As measured, GeS (orthorhombic layered, Pnma) has an ionisation energy of 5.74 eV (XPS). When a nanosheet of orthorhombic GeS [No. 62] (2 layers thick) is calculated with HSE06@PBE, the ionization energy is 5.2 eV.